crystal & space group & case & theory & remark & mean atomic volume [Å³ per atom] & observed \\
\hline
Ga$_4$AlSb$_5$ & R3m & - & DFT (PBE) & - & 30.1 & - \\
CaAgAs & P63/mmc & - & SevenNet-0 (machine-learned potential) & - & 22.6 & CaAgAs (P-62m): volume 21.32 Å³/atom (diffraction) \\
ScAlP$_2$ & P3m1 & at 4 GPa & DFT (PBEsol) & - & 21.9 & - \\
CdZnSSe & P3m1 & - & PBEsol+D3(BJ)+U & - & 22.2 & - \\
In$_2$PAs & P$\bar{4}$m2 & - & SevenNet-0 (machine-learned potential) & - & 27.7 & - \\
T1-phase NaNbO3 & Cmcm & - & DFT (PBEsol) & - & 11.8 & NaNbO3 (Pbcm): volume 11.88 Å³/atom (diffraction) \\
Zn4S3Se & P3m1 & +1.5% biaxial strain in the (11-20) plane & Stillinger-Weber (force field) & - & 20.9 & - \\
RuCo$_2$NiSi$_8$ & C2/m & at 6 GPa & DFT (PBEsol) & - & 12.8 & - \\
Ag$_2$TaNbO$_6$ & R$\bar{3}$ & - & MACE-MPA-0+D3(BJ) (machine-learned potential) & - & 12.3 & - \\
ScGaO$_3$ & P6$_3$/mmc & -1.2% biaxial strain in the (11-20) plane & DFT (r2SCAN) & - & 10.9 & - \\
InGaN$_2$ & P$\bar{6}$m2 & - & PET-OMAD-S (machine-learned potential) & - & 13.1 & - \\
CaAgP & P-62m & - & DFT (PBE) & - & 20.2 & volume 19.93 Å³/atom (diffraction) \\
Zr$_2$HfO$_6$ & I4/mmm & - & DFT (r2SCAN) & - & 10.9 & - \\
Mg2CdZnSe4 & P4/mmm & - & DFT (PBEsol) & - & 20.4 & - \\
FeCoPd & P3m1 & -1% uniaxial strain along [0001] & MACE-MPA-0 (machine-learned potential) & - & 13.0 & - \\
InGaZnO4 & R3m & -3% uniaxial strain along [11-20] & DFT (PBEsol) & - & 11.6 & - \\
Sb$_2$Ga$_2$PAs$_3$ & Cm & - & DFT (PBEsol) & - & 23.6 & - \\
cubic CaF$_2$ & - & - & DFT (PBE) & - & 14.0 & volume 13.50 Å³/atom (100 K, diffraction) \\
PtPdSe$_2$S$_2$ & P2$_1$/c & +1.6% biaxial strain in the (001) plane & DFT (PBEsol) & - & 21.5 & - \\
AlSb & Cmcm & - & DFT (PBE) & doubtful: it relaxed to a cell whose proportions differ from the given one's by over 8% & 24.1 & AlSb (F-43m): volume 28.86 Å³/atom (diffraction) \\
Ca2SrPBi & P4/mmm & - & MACE-MPA-0 (machine-learned potential) & - & 32.3 & - \\
PtNiGe$_2$ & Pmc2$_1$ & - & DFT (PBE) & - & 15.3 & - \\
TiCoSi & Pnma & - & DFT (PBEsol) & - & 12.7 & - \\
NaLiClBr & R3m & at 1.5 GPa & MACE-MPA-0 (machine-learned potential) & - & 20.9 & - \\
MnV$_2$O$_6$ & C2/m & at 8 GPa & DFT-LDA & - & 9.7 & - \\
SnMgO2 & P4mm & at 2 GPa & DFT-LDA & - & 15.4 & - \\
Sr$_2$HfTiO$_6$ & P4/mmm & +0.5% uniaxial strain along [110] & PET-MAD-S 1.6 (machine-learned potential) & - & 13.0 & - \\
TiSiC$_2$ & P6$_3$mc & - & DFT (PBE) & - & 11.8 & - \\
W$_2$Mo$_2$Se$_7$Te & Pm & -2% biaxial strain in the (001) plane & GFN1-xTB (tight binding) & - & 18.7 & - \\
CrNb$_2$CN$_2$ & Immm & +3.6% biaxial strain in the (001) plane & DFT (PBEsol) & - & 10.5 & - \\
ScHf$_5$ & P$\bar{6}$2m & - & DFT (PBEsol) & - & 21.7 & - \\
BaSr$_2$Mn$_2$O$_6$ & I4/mmm & - & PBE+U & - & 14.8 & - \\